Crystal & Symmetry & Functional & Cell volume per atom [A^3/atom] & measured \\
\hline
TlNaS3 & Cmc21, #36 & r²SCAN+rVV10 & 23.5 & - \\
RbSrCO3F & P-6m2, #187 & r2SCAN meta-GGA & 16.6 & volume 16.65 Å³/atom (293 K, diffraction) \\
ZnCuKTe2 & Cm, #8 & r²SCAN+rVV10 & 26.6 & - \\
VTiLiO4 & P4322, #95 & r²SCAN+U & 10.5 & - \\
Ag2AlBO4 & I-4 & r2SCAN meta-GGA & 10.9 & - \\
Sb4Te2S & R-3m, #166 & HSE06 hybrid DFT & 31.4 & - \\
PdHgSeO6 & P-31c, #163 & r²SCAN+rVV10 & 11.8 & - \\
double perovskite ScBa2SbO6 & - & r2SCAN meta-GGA & 13.9 & - \\
NiCu2SiO5 & C2/c, #15 & r²SCAN+U & 11.4 & - \\
zinc oxysulfate & P21/m, #11 & r2SCAN meta-GGA & 12.3 & volume 12.29 Å³/atom (diffraction) \\
CuTaO3 & R-3c & r²SCAN+U & 11.1 & - \\
Fe4CoZnO8 & R3m, #160 & r²SCAN+U & 10.7 & - \\